Calculated properties

Compound; Space group; Case; Theory; Remark; Result; experimental value
monoclinic C2H6Zn; P21/c; P = 2 GPa; r2SCAN+rVV10; -; conduction-band effective mass 0.97 m₀; -
tetragonal RuW2; I4/mmm; -; SCAN+rVV10; -; mean atomic volume 15.1 Å³ per atom; -
orthorhombic MoNb2TaS8; Pmm2; -; rev-vdW-DF2; -; density of states within about 0.4 eV of the Fermi energy 0.592 states/eV per atom; -
monoclinic Ti2HfN3; C2/m; -; PET-OMat-S (machine-learned potential); -; bulk modulus 255 GPa; -
MgPt5P; P4/mmm; -; SevenNet-l3i5 (machine-learned potential); -; ΔEf -0.60 eV/atom; -
RhSn; P213; at 3 GPa; BEEF-vdW; -; mean atomic volume 17.5 Å³ per atom; RhSn (P213) at ambient pressure: volume 16.92 Å³/atom (diffraction)
monoclinic CrAsS2; C2/m; -; hybrid DFT (HSE06); -; "density of states within about 0.4 eV of the Fermi energy 0.156 states/eV per atom; maximum atom-resolved spin moment 2.886 Bohr magnetons"; -
Mn2N; Pbcn; spins ferromagnetic; DFT-PBEsol; -; computed electronic band gap 0.00 eV; -
GeWS2Se2; P-3m1; -; TM; doubtful: it includes the strain energy of another functional's geometry; ΔEf -0.35 eV/atom; -
orthorhombic Ag2S3; Immm; -; DFT-PBEsol; -; ΔEf 0.23 eV/atom; -
trigonal InBP2; P3m1; -; SCAN+rVV10; -; density of states within about 0.2 eV of the Fermi energy 0.099 states/eV per atom; -
triclinic C10H6Br2AuI4N2; P-1; -; PBEsol+D3(BJ); doubtful: a missing or small moment may come from starting with too little spin, or none; computed electronic band gap 0.00 eV; -
monoclinic AlGa4Sb5; Cm; -; DFT (r2SCAN); -; conduction-band effective mass 0.03 m₀; -
rhombohedral Ga7P4Sb3; R3m; -; MACE-MPA-0 (machine-learned potential); -; mean atomic volume 24.5 Å³ per atom; -
hcp magnesium; -; ε_biax = +2% in the (0001) plane; DFT (r2SCAN); doubtful: the k-mesh, or the interpolation on it, may be too coarse; "unit-cell parameter c 5.111 angstrom; mass per unit volume 1.743 g/cc; mean nearest-neighbour distance 3.165 angstrom; shortest Mg nearest-neighbour distance 3.165 angstrom; out-of-plane strain ε⊥ for the (0001) orientation -0.727 %"; "unstrained Mg (P63/mmc): density 1.74 g/cm³ (cast); unstrained Mg (hcp, P63/mmc): a = 3.209, c = 5.213 Å (293 K)"
C11b AlCr2; I4/mmm; uniaxial strain ε = +0.5% along [001]; DFT (LDA); -; mean atomic volume 11.9 Å³ per atom; -
MgSc2GeN4; I-42m; -1.5% uniaxial strain along [100]; DFT (LDA); -; computed direct band gap 2.997 eV; -
orthorhombic Cu2Ru; Cmcm; -; MACE-MPA-0 (machine-learned potential); -; "polycrystalline shear modulus in the Voigt-Reuss-Hill approximation 53.95 GPa; polycrystalline Young's modulus (Hill) 147.2 GPa; Voigt-Reuss-Hill Poisson ratio ν_VRH 0.364; polycrystalline longitudinal elastic wave velocity vl 5.036 km s⁻¹; transverse elastic wave velocity in the polycrystal 2.327 km s⁻¹; Debye temperature from elastic wave velocities 334.7 K"; -
rhombohedral Cr9W4; R-3m; ε_biax = -0.8% in the (0001) plane; hybrid DFT (HSE06); -; computed electronic band gap 0.00 eV; -
K3MgZn2P3O12; C2; -; DFT-PBEsol; -; ΔEf -2.31 eV/atom; -
CuRhAl4; Cmmm; -; hybrid DFT (HSE06); -; computed electronic band gap 0.00 eV; -
monoclinic zinc tantalate; C2; ε_biax = +2.4% in the (001) plane; DFT (r2SCAN); doubtful; conduction-band effective mass 1.18 m₀; -
monoclinic Ag2N2C2SO; Pm; -; DSH; -; computed direct band gap 4.735 eV; -
orthorhombic TaTi3C2Al2; Pmm2; -; DFT (r2SCAN); -; "mass per unit volume 5.642 g/cc; mean nearest-neighbour distance 2.319 angstrom; lattice parameter a 3.021 angstrom; lattice parameter b 5.665 angstrom; unit-cell parameter c 6.923 angstrom; mean bond length between the Al site and its 10 nearest neighbours 2.905 angstrom"; -